At the LDA (VWN) level, ordered Mg0.5Zn0.5Te (P-31m) (remark: doubtful: it includes the strain energy of another functional's geometry) shows a mixing energy relative to MgTe and ZnTe in the P63/mmc structure of 29.87 meV/atom.

At the DFT-HSE06 level, BaMg4Ga2Al (P4/mmm) (remark: without LO-TO splitting) shows a highest phonon wavenumber at q = 0 (without LO–TO splitting) of 288 cm^-1.

At the SevenNet-l3i5 (machine-learned potential) level, HfZr2 (P6/mmm) shows a minimum optical phonon frequency ω_min at the Γ point (imaginary modes negative) of 40.57 cm^-1.

According to PET-MAD-S 1.6+D3(BJ) (machine-learned potential), Rb3HCl2 (P-3m1) has a GH of 8.61 GPa, a polycrystalline Young's modulus (Hill) of 21.63 GPa, an elastic constant C11 of 25.62 GPa, an elastic constant C12 of 7.88 GPa, an elastic constant C13 of 11.63 GPa and an elastic constant C33 of 19.62 GPa.

According to PET-OMat-S (machine-learned potential), BaNiO3 (P6_3mc) (biaxially strained by +2% in the (0001) plane, cell otherwise fixed) has an energy relative to the unstrained structure of 6.486 meV/atom and an average in-plane stress (tensile positive) of 3.537 GPa.

At the PET-OMAD-S (machine-learned potential) level, Ta2O5 (Cmmm) (at 3 GPa) shows an average volume per atom of 13.6 Å³/atom. Measurements on Ta2O5 (Pmmm) at ambient pressure find a volume of 12.73 Å³/atom (diffraction).

At the PET-MAD-S 1.6 (machine-learned potential) level, Sr2Ag2SiGe (P4mm) shows a formation enthalpy of -0.36 eV per atom.

At the GFN1-xTB (tight binding) level, Al3GaPAs3 (R3m) shows an average volume per atom of 22.0 Å³/atom.